With r²SCAN, we obtain for Co2B in I4/mcm, No. 140 (+1.2% biaxial strain parallel to (001)) a total magnetic moment per atom of 0.90 μB/atom. When unstrained Co2B (I4/mcm) is measured, the saturation moment per atom is 0.507 μB (printed per 3d atom). With HSE, we obtain for Heusler MnCo2Si in Fm-3m (+1.2% biaxial strain in the (001) plane) a total magnetic moment per atom of 1.26 μB/atom. Measurements on unstrained MnCo2Si (Fm-3m) find a saturation moment per atom of 1.195 μB (single crystal, 5 K, SQUID magnetometry). With r²SCAN, we obtain for W3VO8 in Pm, No. 6 (same cell size and shape as Ti3VO8) a total magnetic moment per atom of 0.07 μB/atom. With AM05, we obtain for BaOsF6 in R-3m, No. 166 (pressure: 10 GPa) a total magnetic moment per atom of 0.25 μB/atom. Calculations on Fe3NiSi4 in R3, No. 146 (pressure: 7.5 GPa) with GGA-PBEsol yield a total magnetic moment per atom of 0.24 μB/atom. With BEEF-vdW, we obtain for CuIn4AlO8 in F-43m, No. 216 a total magnetic moment per atom of 0.01 μB/atom. With r²SCAN, we obtain for NpPd3 in Pm-3m a total magnetic moment per atom of 0.00 μB/atom. With r²SCAN, we obtain for CeVO4 in C2/c, No. 15 (same cell size and shape as CeNbO4) a total magnetic moment per atom of 0.17 μB/atom. With LDA (VWN), we obtain for TiCoCu in I4mm a total magnetic moment per atom of 0.10 μB/atom. Calculations on CoCu3Ni3 in Imm2, No. 44 with r²SCAN yield a total magnetic moment per atom of 0.45 μB/atom. With HSE, we obtain for MnTe in P4_2/mnm, No. 136 (same cell size and shape as ZnTe) a total magnetic moment per atom of 2.50 μB/atom. Calculations on FePd5 in Cmmm with DFT-LDA yield a total magnetic moment per atom of 0.79 μB/atom. Calculations on Co2Pt3Ni2 in R3m with r²SCAN yield a total magnetic moment per atom of 0.92 μB/atom. With GGA-PBEsol, we obtain for AgNi2IO6 in R3, No. 146 (-2% biaxial strain parallel to (0001)) (remark: not the ground state) a total magnetic moment per atom of 0.40 μB/atom. Calculations on MoCo5Pt6 in Immm, No. 71 with MS-B86bl yield a total magnetic moment per atom of 0.83 μB/atom. Calculations on MoVTe4 in P-3m1 with DFT-LDA yield a total magnetic moment per atom of 0.10 μB/atom. Calculations on Mn2Cr3AlS8 in R-3m, No. 166 with HISS yield a total magnetic moment per atom of 0.07 μB/atom. With MS2, we obtain for TiCr2NbO8 in C222, No. 21 (pressure: 6 GPa) a total magnetic moment per atom of 0.42 μB/atom. With GGA-PBEsol, we obtain for MnFe8Ni3 in Pmmm, No. 47 (same cell size and shape as MnFe8Pd3) a total magnetic moment per atom of 2.24 μB/atom. With GGA-PBEsol, we obtain for FeV2S4 in C2/m a total magnetic moment per atom of 0.09 μB/atom. With r²SCAN, we obtain for Sc2Ru3Co in R-3m, No. 166 a total magnetic moment per atom of 0.15 μB/atom. With GGA-PBEsol, we obtain for CoPt5 in P4/mmm, No. 123 (same cell size and shape as CoAu5) a total magnetic moment per atom of 0.55 μB/atom. With SOGGA, we obtain for NbMn3Ga2C2 in P3m1, No. 156 (ferromagnetic (11-20) planes stacked antiferromagnetically) a total magnetic moment per atom of 0.00 μB/atom. With r²SCAN, we obtain for Ru3Co5 in Cmmm, No. 65 a total magnetic moment per atom of 1.52 μB/atom.